When ilmenite-type NiMnO<sub>3</sub> is calculated with r2SCAN+U, the enthalpy of formation is -1.66 eV/atom.
When As6BaO24Th4 (space group C2) is calculated with r2SCAN, the enthalpy of formation is -2.50 eV/atom.
When HoOCl (space group P4/nmm) is calculated with r2SCAN+rVV10, the enthalpy of formation is -3.56 eV/atom. Experimentally, it has a formation enthalpy of -996.3 kJ/mol (powder, average of published experimental values).
When orthorhombic VO[BO<sub>2</sub>F(OH)] (space group #19) is calculated with r2SCAN+U+rVV10, the enthalpy of formation is -2.26 eV/atom.
We ran r2SCAN on Ta5Fe5Ru5Ga3Al2 (space group P4/nmm) and found that its enthalpy of formation is -0.46 eV/atom.
We ran HSE06 on NaGdZn6Ni12O32 (space group Cm) and found that its enthalpy of formation is -1.06 eV/atom.
We ran r2SCAN+rVV10 on orthorhombic Cu(N<sub>2</sub>)(AsF<sub>6</sub>) (space group #19) and found that its enthalpy of formation is -1.68 eV/atom.
We ran r2SCAN on monoclinic TiSi<sub>2</sub>O<sub>6</sub> (space group #15) and found that its enthalpy of formation is -3.10 eV/atom.
We ran r2SCAN on Ni3Cu2 (space group R-3m) and found that its enthalpy of formation is 0.02 eV/atom.
When tetragonal Hf<sub>3</sub>Pd<sub>6</sub>In intermetallic (space group #123) is calculated with r2SCAN, the enthalpy of formation is -0.77 eV/atom.
When Y6TaO12 (space group R-3) is calculated with r2SCAN, the enthalpy of formation is -3.65 eV/atom.
We ran HSE06 on trigonal Ga<sub>23</sub>Ge<sub>2</sub>As<sub>12</sub>P<sub>11</sub> (space group #156) (non-spin-polarized) and found that its enthalpy of formation is -0.42 eV/atom.
When α-quartz GeO2 (space group P3121) is calculated with r2SCAN+rVV10, the enthalpy of formation is -1.80 eV/atom. Measurements on it find a formation enthalpy of -550 kJ/mol (298 K, thermochemical tables).
When ScRuB2 (space group Pnma) (no spin) is calculated with r2SCAN, the enthalpy of formation is -0.76 eV/atom.
When Tl2GeO3 (space group Pnma) is calculated with r2SCAN, the enthalpy of formation is -1.32 eV/atom.
When LuScMg4Rh4 (space group Cmmm) is calculated with r2SCAN, the enthalpy of formation is -0.67 eV/atom.
When rhombohedral LuAuO<sub>2</sub> (lutetium gold oxide) (space group #166) is calculated with r2SCAN, the enthalpy of formation is -2.42 eV/atom.
When CsTi24O6N21 (space group C2/m) is calculated with r2SCAN, the enthalpy of formation is -2.11 eV/atom.
When rhombohedral PbScS<sub>2</sub> (lead scandium sulfide) (space group #166) is calculated with r2SCAN, the enthalpy of formation is -1.46 eV/atom.
When rhombohedral NaY<sub>6</sub>Zr<sub>2</sub>N<sub>9</sub> (sodium yttrium zirconium nitride) (space group #160) is calculated with r2SCAN, the enthalpy of formation is -1.80 eV/atom.
We ran r2SCAN on monoclinic BeAs<sub>2</sub>O<sub>6</sub> (space group #5) and found that its enthalpy of formation is -1.64 eV/atom.
We ran HSEsol on triclinic Mg<sub>4</sub>Cd<sub>4</sub>Zn<sub>7</sub>GeSe<sub>16</sub> (space group #1) and found that its enthalpy of formation is -0.88 eV/atom.
When Pd3S (space group Cmcm) is calculated with r2SCAN, the enthalpy of formation is -0.27 eV/atom.
We ran r2SCAN on monoclinic HfZrAl<sub>19</sub>B<sub>42</sub> (hafnium zirconium aluminum boride) (space group #6) and found that its enthalpy of formation is -0.11 eV/atom.